DFT results

We ran PBE+D3(BJ) on ordered W0.25Mo0.75S2 (space group Pmm2, orthorhombic) (strained +5.4% in shear between [100] and [010]) and found that its mean distance to the nearest neighbour is 2.398 Å, its shortest distance from W to its first shell of neighbours is 2.398 Å and its longest distance from W to its first shell of neighbours is 2.407 Å.

When TiHf2NbC4 (space group C2/m, monoclinic) (+1.6% (100) biaxial strain) is calculated with r2SCAN, the lattice constant a is 10.54 Å, the lattice constant b is 3.251 Å, the lattice constant c is 5.627 Å, the density is 9.553 g/cm³, the mean distance to the nearest neighbour is 2.259 Å and the shortest distance from Hf to its first shell of neighbours is 2.290 Å.

When La2Cl3Br3 (space group P-6) is calculated with PBEsol, the volume is 27.8 Å³/atom.

We ran vdW-DF on ordered CuCl0.25I0.75 (space group Cm, monoclinic) and found that its volume is 29.5 Å³/atom.

When TiVS4 (space group P-3m1, trigonal) (-1.6% (0001) biaxial strain) is calculated with PBE+D3(BJ), the volume is 16.6 Å³/atom.

We ran r2SCAN on In3Cu5O4 (space group Cm, monoclinic) (-3% (010) biaxial strain) (remark: doubtful: the average over energy may be far from the value at the Fermi level itself, and can even change the other way) and found that its density of states within about 0.4 eV of the Fermi level is 0.173 states/eV per atom.

We ran r2SCAN+D3(BJ) on ordered Cd0.25Hg0.25Zn0.5S (space group P3m1, trigonal) (external pressure of 8 GPa) and found that its mean electron mass is 0.16 m_e.

When w-BN (space group P63mc, hexagonal) is calculated with revPBE+D3, the lowest optical phonon at the zone centre (negative if imaginary) is 485.9 cm⁻¹.

We ran MACE-MPA-0 (machine-learned potential) on MgSc2C2 (space group P-6m2, hexagonal) (-0.5% (0001) biaxial strain) and found that its energy relative to the unstrained cell is 0.536 meV/atom and its mean in-plane stress, positive in tension is -1.159 GPa.

We ran SCAN on YScIn2N4 (space group Cmmm, orthorhombic) and found that its calculated band gap is 0.43 eV.

We ran LDA on EuGe2-type CaSi2 (space group P-3m1, trigonal) (-1.5% (11-20) biaxial strain) and found that its lowest optical phonon at the zone centre (negative if imaginary) is 195.2 cm⁻¹.

When BaGeCO (space group P3m1) is calculated with r2SCAN, the density of states within about 0.2 eV of the Fermi level is 0.871 states/eV per atom and the mean Fermi velocity is 2.332 10⁵ m/s.

When ordered Ge0.375Si0.625 (space group P3m1, trigonal) (-3% (0001) biaxial strain) is calculated with Tersoff (force field), the energy relative to the unstrained cell is 25.03 meV/atom and the mean in-plane stress, positive in tension is -6.596 GPa.

We ran PBEsol on ScAl3N4 (space group P3m1) (at 16 GPa) and found that its lowest optical phonon at the zone centre (negative if imaginary) is 113.1 cm⁻¹, its mean electronic relative permittivity is 5.273, its long-wavelength refractive index (mean over directions) is 2.296 and its birefringence (extraordinary less ordinary index) is -0.012.

When ordered Sn0.25Si0.25Ge0.5 (space group Pm, monoclinic) (Pm ordering, 44% unlike pairs) is calculated with optB86b-vdW, the density of states within about 0.4 eV of the Fermi level is 0.076 states/eV per atom.

When ordered Ga0.5Al0.5As0.25P0.75 (space group Fmm2, orthorhombic) (-1% [010] uniaxial strain) is calculated with HSE06@PBE, the calculated band gap is 2.08 eV.

We ran r2SCAN on Cs2TiBrI5 (space group I4mm, tetragonal) (remark: doubtful) and found that its hole mass (harmonic mean over directions) is 0.883 m_e.

When BaCrSb2 (space group I4/mmm, tetragonal) (external pressure of 2 GPa) is calculated with PBE, the lattice constant a is 4.338 Å, the lattice constant c is 24.59 Å, the density is 6.215 g/cm³, the mean distance to the nearest neighbour is 3.000 Å, the shortest distance from Sb to its first shell of neighbours is 2.724 Å and the longest distance from Sb to its first shell of neighbours is 3.067 Å.

When Hf2VN3 (space group P2/m, monoclinic) (+2.4% (001) biaxial strain) is calculated with PBEsol, the lattice constant a is 5.531 Å, the lattice constant b is 3.182 Å, the lattice constant c is 7.436 Å, the density is 11.42 g/cm³, the mean distance to the nearest neighbour is 2.167 Å and the shortest distance from Hf to its first shell of neighbours is 2.118 Å.

We ran PBEsol on LaMnSi (space group P4/nmm, tetragonal) (antiferromagnetic order between adjacent (100) planes) and found that its volume is 20.2 Å³/atom.

Measurements on RbCl (Fm-3m) find a highest zone-centre phonon of 118 cm⁻¹ (film, far-infrared transmission). We ran LDA on RbCl (space group P63/mmc) (remark: without LO-TO splitting) and found that its top optical phonon is 155 cm-1.

When Cr2Sb3Nb3O14 (space group R-3m) is calculated with PBE+U, the energy of formation is -2.19 eV/atom.

When TiTaNbN3 (space group Imm2, orthorhombic) (+1.2% (010) biaxial strain) is calculated with r2SCAN, the density of states within about 0.2 eV of the Fermi level is 0.352 states/eV per atom, the energy relative to the unstrained cell is 5.313 meV/atom and the mean in-plane stress, positive in tension is 7.219 GPa.

When Nb2CN (space group I4/mmm, tetragonal) is calculated with PET-OMAD-S (machine-learned potential), the energy relative to the P4/nmm order is 0.823 meV/atom.